crystal & space group & functional & remark & result & experiment \\
\hline
BaNiOsO$_{6}$ & P312, trigonal & DFT (r2SCAN) & the magnetic order is undecided & maximum local magnetic moment 1.46 Bohr magnetons; saturation magnetic polarisation J$_{s}$ 0.18 T; magnitude of the spin polarization at the Fermi level 98 %; energy change from FM to the most stable non-FM ordering -1 meV per magnetic atom & - \\
Ni$_{2}$RhS$_{4}$ & Imma, orthorhombic & r²SCAN+rVV10 & the magnetic order is undecided & maximum local magnetic moment 0.31 Bohr magnetons; saturation magnetic polarisation J$_{s}$ 0.02 T; magnitude of the spin polarization at the Fermi level 5 %; energy change from FM to the most stable non-FM ordering -1 meV per magnetic atom & - \\
Fe2O(BO3) & P21/c & r²SCAN+U+rVV10 & - & maximum local magnetic moment 3.95 Bohr magnetons; saturation magnetic polarisation J$_{s}$ 0.00 T; energy change from FM to the most stable non-FM ordering -47 meV per magnetic atom & - \\
alpha-CoV$_{2}$O$_{6}$ & - & r²SCAN+U & - & maximum local magnetic moment 2.57 Bohr magnetons; saturation magnetic polarisation J$_{s}$ 0.00 T; energy change from FM to the most stable non-FM ordering -1 meV per magnetic atom & ordered moment = 4.77 μB (for Co, including a large orbital part, at 4 K, by neutron diffraction, on a powder), saturation moment per atom = 0.5 μB (powder, in a saturating field, 2 K, SQUID-VSM) \\
Pr3GaSi3 & Imm2 & DFT (r2SCAN) & 4f moments left out; the magnetic order is undecided & maximum local magnetic moment 0.12 Bohr magnetons; saturation magnetic polarisation J$_{s}$ 0.05 T; magnitude of the spin polarization at the Fermi level 13 % & - \\
MgFeGe & P4/nmm, tetragonal & r²SCAN+rVV10 & the magnetic order is undecided & maximum local magnetic moment 2.67 Bohr magnetons; saturation magnetic polarisation J$_{s}$ 0.61 T; magnitude of the spin polarization at the Fermi level 8 %; energy change from FM to the most stable non-FM ordering 7 meV per magnetic atom & - \\
PuPb$_{3}$ & Pm$\bar{3}$m, cubic & DFT (r2SCAN) & - & maximum local magnetic moment 5.41 Bohr magnetons; saturation magnetic polarisation J$_{s}$ 0.00 T; magnitude of the spin polarization at the Fermi level 0.00 %; energy change from FM to the most stable non-FM ordering -48 meV per magnetic atom & - \\
KMn$_{6}$O$_{12}$ & I4/m, tetragonal & DFT (r2SCAN) & - & maximum local magnetic moment 3.01 Bohr magnetons; saturation magnetic polarisation J$_{s}$ 0.06 T; energy change from FM to the most stable non-FM ordering -35 meV per magnetic atom & - \\
Fe3AlSi2 & P6/mmm & DFT (r2SCAN) & - & maximum local magnetic moment 1.96 Bohr magnetons; saturation magnetic polarisation J$_{s}$ 0.00 T; magnitude of the spin polarization at the Fermi level 0.00 %; energy change from FM to the most stable non-FM ordering -38 meV per magnetic atom & - \\
MgV4Se8 & F-43m & DFT (r2SCAN) & - & maximum local magnetic moment 1.56 Bohr magnetons; saturation magnetic polarisation J$_{s}$ 0.25 T; energy change from FM to the most stable non-FM ordering 18 meV per magnetic atom & - \\
Ni4SnGeO8 & Immm & r²SCAN+U & - & maximum local magnetic moment 1.68 Bohr magnetons; saturation magnetic polarisation J$_{s}$ 0.00 T; energy change from FM to the most stable non-FM ordering -87 meV per magnetic atom & - \\
C14 Laves phase ThMn$_{2}$ & P6$_{3}$/mmc, hexagonal & DFT (r2SCAN) & - & maximum local magnetic moment 3.81 Bohr magnetons; saturation magnetic polarisation J$_{s}$ 0.03 T; magnitude of the spin polarization at the Fermi level 1 %; energy change from FM to the most stable non-FM ordering -136 meV per magnetic atom & - \\
ilmenite-type NaMnCl$_{3}$ & - & r²SCAN+U & the magnetic order is undecided & maximum local magnetic moment 4.50 Bohr magnetons; saturation magnetic polarisation J$_{s}$ 0.00 T; energy change from FM to the most stable non-FM ordering 0.0 meV per magnetic atom & - \\
Ba3InO & Imma & DFT (r2SCAN) & - & maximum local magnetic moment 0.25 Bohr magnetons; saturation magnetic polarisation J$_{s}$ 0.05 T; magnitude of the spin polarization at the Fermi level 40 %; energy change from FM to the most stable non-FM ordering 17 meV per magnetic atom & - \\
K2MnBr5 & Cmcm & r²SCAN+rVV10 & - & maximum local magnetic moment 3.77 Bohr magnetons; saturation magnetic polarisation J$_{s}$ 0.00 T; energy change from FM to the most stable non-FM ordering -27 meV per magnetic atom & - \\
Nd$_{6}$RuO$_{12}$ & R$\bar{3}$, rhombohedral & DFT (r2SCAN) & 4f moments left out; the magnetic order is undecided & maximum local magnetic moment 1.10 Bohr magnetons; saturation magnetic polarisation J$_{s}$ 0.08 T; energy change from FM to the most stable non-FM ordering 1 meV per magnetic atom & - \\